- rutile-type ZrO2 in P4_2/mnm, under biaxial strain of +2.4% in the (100) plane: rigid-ion Morse (force field) volume 13.0 Å³ per atom [observed: unstrained ZrO2 (P21/c): volume 11.88 Å³/atom (diffraction)]
- ordered In0.5Sc0.5N in R3m: DFT-r2SCAN (remark: without LO-TO splitting) maximum zone-center phonon frequency (no LO-TO splitting) 595 cm^-1
- GeSiCSn in R3m: DFT-PBEsol a-axis lattice constant 3.727 Å, lattice parameter c 18.36 Å, crystal density 5.218 g/cm³, mean nearest-neighbour (NN) spacing 2.094 Å
- Al2S3 in R-3c: SevenNet-l3i5 (machine-learned potential) volume 17.5 Å³ per atom
- Tl3Mg in P63/mmc, +3% uniaxial strain along [11-20]: DFT (LDA) calculated band-gap energy 0.00 eV
- ordered MgSe0.25Te0.75 in Cm, under biaxial strain of +1.5% in the (001) plane: DFT-PBE volume 32.8 Å³ per atom
- wurtzite AgBr: HSE06@PBE calculated Eg^dir 2.323 eV [observed: AgBr (phase not stated): smallest direct gap 4.44 eV (4.2 K, exciton peak plus binding energy, optical absorption)]
- B1 ScN: DFT-PBE isotropic Poisson ratio (VRH) 0.189, polycrystalline longitudinal sound velocity 9.815 km s⁻¹, speed of sound (shear waves, polycrystal) 6.080 km s⁻¹, Debye temperature ΘD from the average sound velocity 884.9 K [observed: Debye temperature 721 K]
- K6ZnS4 in P6_3mc, +1.5% uniaxial strain parallel to [11-20]: DFT-PBE E_strained − E_unstrained 0.672 meV/atom, uniaxial normal stress (compression negative) 0.475 GPa
- corundum-type Mg4Ta2O9 in P-3c1, under biaxial strain of +2.4% in the (11-20) plane, other dimensions fixed: DFT-r2SCAN me* 1.40 m_e
- cubic perovskite PbVO3, at 12 GPa: DFT-r2SCAN (remark: doubtful) net magnetization 0.20 μ_B/atom
- Ta2HfN3 in P-6m2: DFT-PBEsol crystal density 14.70 g/cm³, mean nearest-neighbour (NN) spacing 2.226 Å, a-axis lattice constant 2.949 Å, lattice parameter c 17.47 Å, avg. NN distance at the Hf site (6 neighbors) 2.260 Å
- Li2Ba2Mg2O5 in P-3m1: MACE-MPA-0 (machine-learned potential) ΔEf -2.26 eV per atom
- ordered Zr0.5Ti0.5Se2, two-dimensional structure, biaxial in-plane strain ε = +2%: HSEsol calculated Eg^dir 0.573 eV
- vacancy-ordered double perovskite Cs2SnCl6: DFT-r2SCAN me* 0.61 m_e
- MgMnF4 in Cmmm: DFT-PBE a-axis lattice constant 6.848 Å, b-axis lattice constant 6.869 Å, lattice parameter c 3.205 Å, crystal density 3.420 g/cm³, mean nearest-neighbour (NN) spacing 2.045 Å, min. Mg–1NN distance 2.008 Å